## monoclinic HfRe2S3Se2Te (space group Cm), (001) in-plane biaxial strain of -1.6%
rev-vdW-DF2 results
remark: doubtful
electron effective mass m*: 1.24 m_e

## cubic Cs2PoI6 (space group Fm-3m), (110) in-plane biaxial strain of +1.5%
PBEsol results
remark: without LO-TO splitting
highest Γ-point phonon frequency: 142 cm-1

## chalcopyrite copper aluminum disulfide, (001) in-plane biaxial strain of -1%
r2SCAN results
mean atomic volume: 18 Å³ per atom
experiment: unstrained CuAlS2 (I-42d): volume = 18.57 Å³/atom (diffraction)

## trigonal InB2P2Sb (space group P3m1)
PBEsol results
compression modulus: 90 GPa